DFT results

PET-OMAD-S (machine-learned potential) predicts that InAl3As4 [I-42m] has an atomic volume of 24.1 A^3/atom.
rVV10 gives a substitutional Sb impurity at the W site (SbW) in TaWSSe3 [P3m1] (substituted fraction x = 1/4) an energy of substitution of 3.39 eV.
SevenNet-0+D3(BJ) (machine-learned potential) gives Sb4Se3S3 [Pmn21] a G_Hill of 12.48 GPa, a polycrystalline Young's modulus (Hill) of 32.17 GPa, a largest normal-mode wavenumber at the simulation cell's Brillouin-zone center of 270.7 cm-1, an E_mix (ref. Sb2Se3 and Sb2S3, both Pnma) of 11.46 meV/atom and a Poisson's ratio νH in the Hill approximation of 0.289.
PBE gives a neutral Ti vacancy (VTi) (6-fold site) in BST 50/50 (BaSrTi2O6) [P4mm] (cell size N_atoms = 30) an average displacement of first-nearest-neighbor atoms away from the defect site of 0.196 angstrom and a max. displacement of host atoms of 0.394 angstrom.
As measured, La2O3 (P-3m1) has a band gap of 5.8 eV (hexagonal). AM05+U gives hexagonal La2O3 [P-3m1] a calculated largest Eg near the Fermi energy of 3.857 eV and a calculated energy gap between occupied and unoccupied states of 3.857 eV.
BLYP predicts that a (100)-oriented Fe3Al2Si3 surface [P-1] (thickness t = 8.4 Å) has a magnetization M of 0.18 μB/atom.
PET-OMat-S (machine-learned potential) predicts that AuCuSn2 [P-3m1] has a formation energy of -0.13 eV per atom.
PBEsol predicts that a neutral O vacancy (site 2 of 6) in TaNb2BiO10 [Amm2] (28-atom cell, from the pure elements) (remark: doubtful: it includes the strain energy of another functional's geometry) has a formation enthalpy of -0.72 eV.
PBEsol gives a neutral Ta vacancy (VTa) in TaCo2 [R-3m] ((111) biaxial strain ε = +1%, 24-atom cell, Co-rich limit) a formation enthalpy of 2.27 eV.
PET-OMAD-S+D3(BJ) (machine-learned potential) predicts that SnPt2S6 [C2/m] (remark: doubtful: it relaxed to a cell whose proportions differ from the given one's by over 8%) has a formation energy of -0.54 eV per atom.
Measurements on In0.5Ga0.5N (alloy, wurtzite, P63mc) find a band gap of 1.75 eV (film, 295 K, optical absorption). r2SCAN+D3(BJ) gives a substitutional P impurity at the N site (PN) (site 6 of 6) in InGaN2 [Cm] (substituted fraction x = 1/18) a calculated largest Eg near the Fermi energy of 0.524 eV and a calculated energy gap between occupied and unoccupied states of 0.524 eV.
PBE gives the (001) surface of karrooite (MgTi2O5) [Cmcm] (15.2 Å film) an electron affinity of 3.94 eV.
PBE predicts that a neutral N vacancy (VN) (next to 1 Al, 4 Sc and 1 Y) in YSc6AlN8 [C2/m] (vs. pure elements, 32 atoms/cell) has a formation enthalpy of 3.10 eV.
LDA predicts that the (010) surface of Pb3Cd2Se5 [C2/m] (12.0 Å film) has a valence band maximum below the vacuum level of 4.86 eV.
PBE predicts that a (001)-oriented pyrite-type palladium diselenide surface (thickness t = 12.4 Å) has a surface energy σ of 0.20 J/m2.
PBE predicts that a neutral Ge vacancy in SnGeO4 [Cmmm] (24-atom cell) has a calculated largest Eg near the Fermi energy of 1.238 eV and a calculated energy gap between occupied and unoccupied states of 0.000 eV.
PBEsol gives the neutral H interstitial (H_i) in TiTaMo2Si8 [C222] (vs. pure elements, 24 atoms/cell) a formation enthalpy of 1.01 eV.
MACE-MPA-0 (machine-learned potential) predicts that In10Al2AsPSb10 [P1] has an atomic volume of 33.6 A^3/atom.
PBEsol gives the (001) surface of tetragonal WSi2 [I4/mmm] (3.9 Å film) a mean density of states in a window of roughly ±0.2 eV centred on EF of 1.128 states/eV per atom.
PBE+D3 predicts that the (11-20) surface of CaCd2As2 [P-3m1] (6.7 Å film) has an electron affinity of 4.21 eV.
r²SCAN predicts that a substitutional P impurity at the Se site (PSe) in a sheet of WSeTe (substituted fraction x = 1/12) (remark: doubtful) has an electron affinity of 5.03 eV.
PBEsol gives Sn substituting for Si (site 4 of 4) in Ti3MoSi4 [Pm] (6.25% Sn) a mean density of states in a window of roughly ±0.4 eV centred on EF of 0.607 states/eV per atom.
HSE06 gives a sheet of SnGe3Se4 [P21/m] (2 layers) a calculated bandgap of 1.32 eV.
PBE predicts that a neutral Be vacancy (3-fold site) in BaBe3O4 [P-62c] (64-atom cell, from the pure elements) has a formation enthalpy of 7.74 eV.